TM run on AgAu5CdPt (Immm, orthorhombic) finished: cell volume per atom = 17.0 Å³ per atom
r²SCAN run on SnSi3 (P-3m1) finished: min. optical phonon freq. at Γ (imag. as negative) = 51.24 cm^-1
WC run on Mg2CdZnTe4 (Pmm2) finished: cell volume per atom = 32.1 Å³ per atom
SevenNet-l3i5 (machine-learned potential) run on Mo2N4TiZr (Pmmm, orthorhombic) finished: formation energy from the elements = -0.95 eV atom⁻¹
GGA-PBEsol run on Al2As3In2Sb (P-4m2, tetragonal) (remark: doubtful: the gap is so narrow that the bands may be inverted) finished: electron effective mass = 0.03 m_e
PET-MAD-S 1.6 (machine-learned potential) run on IrNaS2 (R3m, rhombohedral) finished: min. optical phonon freq. at Γ (imag. as negative) = 118.2 cm^-1
PET-OMat-S (machine-learned potential) run on Al5Co (Pmmm, orthorhombic) (remark: without LO-TO splitting) finished: highest optical phonon frequency at Γ = 406 cm^-1
r2SCAN+D3(BJ) run on Rb2K2Sr3CaAs4 (Fmm2) finished: computed electronic band gap = 1.41 eV
r2SCAN+D3(BJ) run on MgS2Se2Zn3 (R3m, rhombohedral), +0.5% [0001] uniaxial strain finished: cell volume per atom = 21.6 Å³ per atom
r²SCAN run on Li4N2Zn (R-3m, rhombohedral) finished: directionally averaged hole effective mass (harmonic mean) = 1.199 m_e
HISS run on CdHfN2 (P3m1, trigonal) finished: electron effective mass = 0.29 m_e
HISS run on CHfN3V3 (Amm2, orthorhombic), lattice fixed to that of HfNb3CN3 (remark: doubtful: the run may have ended in a false, metastable or unconverged electronic or spin state) finished: electronic density of states near the Fermi level (within about 0.2 eV) = 0.193 states/eV per atom
SOGGA run on Al2As3In2P (C2/m, monoclinic), +2.4% (001) biaxial strain finished: cell volume per atom = 20.0 Å³ per atom
MS-B86bl run on As2CaCo2 (P-3m1, trigonal) finished: formation energy from the elements = -0.46 eV atom⁻¹
HSE06 run on bromellite (BeO), [0001], [1-100] shear strain component = +1.8% finished: computed electronic band gap = 9.49 eV; vs expt.: unstrained BeO (wurtzite, P63mc): band gap 10.6 eV
GGA-PBEsol run on inverse Heusler CoFe2Ge finished: Debye temperature from elastic constants = 462.4 K
AM05 run on PdSn (P6_3/mmc, hexagonal) finished: min. optical phonon freq. at Γ (imag. as negative) = 111.2 cm^-1
r²SCAN run on Y2Cu3Ga (Cm) finished: electronic density of states near the Fermi level (within about 0.2 eV) = 0.599 states/eV per atom, direction-averaged Drude plasma frequency = 3.480 eV, (ρλ)_avg over directions = 17.62 10⁻¹⁶ Ω m²
Stillinger-Weber (force field) run on Cd2HgSeTe2 (P3m1, trigonal) finished: cell volume per atom = 31.8 Å³ per atom
r²SCAN run on SnGe5Si2 (Cmm2), +1.5% biaxial strain in the (001) plane finished: min. optical phonon freq. at Γ (imag. as negative) = 75.21 cm^-1
LDA run on NbS2 (R-3m, rhombohedral), under an applied pressure of 1.5 GPa (remark: without LO-TO splitting) finished: highest optical phonon frequency at Γ = 413 cm^-1; vs expt.: NbS2 (3-layer polytype, R3m) at ambient pressure: highest zone-centre phonon 450 cm⁻¹ (Raman spectroscopy)
GGA-PBEsol run on IrPtZnZr (I-4m2, tetragonal) finished: Debye temperature from elastic constants = 307.7 K
GGA-PBEsol run on LiHfNO (Pmmn) finished: cell volume per atom = 10.5 Å³ per atom
PET-OMAD-S (machine-learned potential) run on Pt2ZnZr (Fm-3m, cubic) finished: cell volume per atom = 16.2 Å³ per atom
r²SCAN run on C2Hf4SeSn (P-6m2, hexagonal) finished: cell volume per atom = 16.6 Å³ per atom
rev-vdW-DF2 run on HfMoSe3Te (P3m1, trigonal) (remark: without LO-TO splitting) finished: highest optical phonon frequency at Γ = 288 cm^-1
LDA run on Sc4Bi3Te (Cmmm) finished: electronic density of states near the Fermi level (within about 0.4 eV) = 0.377 states/eV per atom
r²SCAN run on Ge3Ti2Zn (Amm2, orthorhombic), (100) plane strained biaxially by +2%, remaining dimensions unchanged finished: mean nearest-neighbour distance = 2.641 Å, minimum first-shell coordination distance d_min of Ti = 2.647 Å, longest center-to-vertex distance in the Ti coordination polyhedron = 3.287 Å
mBEEF run on CsLiS (R-3m, rhombohedral) finished: cell volume per atom = 30.9 Å³ per atom
r²SCAN run on GaPdRuZn (F-43m, cubic) finished: electronic density of states near the Fermi level (within about 0.2 eV) = 0.327 states/eV per atom, mean Fermi velocity ⟨vF⟩ = 6.638 10⁵ m/s, direction-averaged Drude plasma frequency = 5.605 eV, (ρλ)_avg over directions = 11.79 10⁻¹⁶ Ω m²
PBEsol+D3(BJ)-ATM run on Al2Se5 (I4/m, tetragonal), +1% (001) biaxial strain finished: strain energy = 1.033 meV atom⁻¹, mean biaxial stress (tension positive) = 0.716 GPa
r²SCAN run on Cu2Ti3Zn (P4/mmm, tetragonal) finished: net magnetization = 0.41 Bohr magnetons per atom